Calculated properties

According to r²SCAN+rVV10, CsSbSe₂ (space group P2₁/c) has a formation energy of -0.85 eV/atom.
At the HSEsol level, europium(III) tungstate (space group C2/c) shows a volume of 13.6 Å³/atom. As measured, it has a volume of 13.89 Å³/atom (diffraction).
At the hybrid DFT (HSE06) level, corundum-type Ti2O3 (space group R-3c) shows a volume of 10.5 Å³/atom. Measurements on it find a volume of 10.44 Å³/atom (diffraction).
According to HSE06+D3, rutile zinc(II) fluoride (remark: the highest of several in any direction) has a LO phonon at Γ of 510 cm⁻¹.
According to vdW-DF2, Reuss's bound, as under hydrostatic pressure, trippkeite copper(II) metaarsenite has a bulk modulus of 22 GPa.
At the optB88-vdW level, orthorhombic cobalt monophosphide shows a bulk modulus of 185 GPa.
At the HSEsol level, H-phase Ti₂AlN shows a Debye temperature of 791 K. In experiments on it, the Debye temperature is 692 K (211 MAX phase, calorimetric).
At the vdW-DF2 level, Mn₇SiO₁₂ (space group I4₁/acd) shows a formation energy of -2.12 eV/atom. Measurements on it find a formation enthalpy of -4260 kJ/mol (braunite, 298.15 K).
At the DFT (r2SCAN) level, Ba₂Cu₃O₄Cl₂ (space group I4/mmm) shows a net magnetic moment of 0.09 μB/atom.
At the DFT (PBE) level, TbN (space group Fm-3m) shows a formation energy of -1.63 eV/atom. Experiment gives it a formation enthalpy of -350 kJ/mol (powder, 298 K, oxide melt solution calorimetry).
According to DFT (r2SCAN), Ag₆Mo₁₀O₃₃ (space group P1̄) has a lattice constant a of 7.527 Å, a lattice constant b of 8.180 Å, a lattice constant c of 11.269 Å, a cell angle α of 83.68 degrees, a cell angle β of 77.36 degrees and a cell angle γ of 74.75 degrees.
According to BEEF-vdW, alpha-elemental thallium has a lattice constant a of 3.663 Å and a lattice constant c of 5.738 Å. As measured, it has a = 3.46, c = 5.52 Å (hcp, 298 K).